Computed values

hcp Y | r²SCAN | volume 33.8 Å³/atom; vs experimental value: volume 33.18 Å³/atom (diffraction)
orthorhombic FeLa4Sb2S10 (space group Pbcm) | PBE+U | volume 22.9 Å³/atom; vs experimental value: volume 22.43 Å³/atom (293 K, diffraction)
spinel Cr2HgSe4 | OFR2 | volume 22.0 Å³/atom
tetragonal CuLaOTe (space group P4/nmm) | revPBE | volume 21.2 Å³/atom
cubic AlTaNi2 (space group Fm-3m) | HSEsol | volume 12.8 Å³/atom
monoclinic FeK2Ge3Se8 (space group P2_1) | r²SCAN | volume 29.6 Å³/atom; vs experimental value: volume 28.22 Å³/atom (153 K, diffraction)
orthorhombic InBa2SbSe5 (space group Cmc2_1) | r2SCANh | volume 30.5 Å³/atom; vs experimental value: volume 29.56 Å³/atom (153 K, diffraction)
CsCl-type CsI (space group Pm-3m) | LDA | volume 42.6 Å³/atom; vs experimental value: volume 47.62 Å³/atom (diffraction)
spinel Co3O4 | GGA-PBE | volume 9.5 Å³/atom; vs experimental value: volume 9.43 Å³/atom (296 K, diffraction)
monoclinic Nb3Se5Cl7 (space group P2_1/m) | r2SCAN+D4 | volume 25.5 Å³/atom; vs experimental value: volume 24.81 Å³/atom (diffraction)
monoclinic InSb2Se4Br (space group C2/m) | HSE06+D3 | volume 26.1 Å³/atom; vs experimental value: volume 27.35 Å³/atom (293 K, diffraction)
TiCl4 (space group P21/c) | r2SCAN+D4 | volume 29.8 Å³/atom; vs experimental value: volume 29.62 Å³/atom (150 K, diffraction)
NiAs-type MnAs | SCAN | volume 17.0 Å³/atom; vs experimental value: MnAs (Pnma): volume 16.73 Å³/atom (diffraction)
MnP-type IrSi | GGA-PBEsol | volume 14.0 Å³/atom; vs experimental value: volume 13.99 Å³/atom (diffraction)
monoclinic Mg7Si4O16H2 (space group C2) | AM05 | volume 9.4 Å³/atom; vs experimental value: Mg7Si4O16H2 (Pmma): volume 9.28 Å³/atom (diffraction)
PbBrF (space group P4/nmm) | LAK | volume 23.6 Å³/atom; vs experimental value: volume 22.10 Å³/atom (diffraction)
Hf2Au (space group I4/mmm) | optB88-vdW | volume 20.4 Å³/atom; vs experimental value: volume 20.19 Å³/atom (diffraction)
A15 V3Ge | GGA-PBEsol | volume 13.0 Å³/atom; vs experimental value: volume 13.55 Å³/atom (diffraction)
CoP3 (space group Im-3) | r²SCAN | volume 14.3 Å³/atom; vs experimental value: volume 14.33 Å³/atom (diffraction)
orthorhombic Sn2ZnNa2S6 (space group Fdd2) | OFR2 | volume 24.9 Å³/atom; vs experimental value: volume 25.28 Å³/atom (293 K, diffraction)
Ca2Fe2O5 (space group Pnma) | HSE | volume 12.4 Å³/atom; vs experimental value: volume 12.40 Å³/atom (diffraction)
monoclinic Ni3Ta (space group P2_1/m) | r2SCAN+D3 | volume 11.8 Å³/atom; vs experimental value: Ni3Ta (Pmmn): volume 12.34 Å³/atom (diffraction)
CdCl2-type NiI2 | MS2 | volume 31.0 Å³/atom
orthorhombic CsGeB3O7 (space group Pna2_1) | BLYP | volume 15.5 Å³/atom; vs experimental value: volume 13.69 Å³/atom (293 K, diffraction)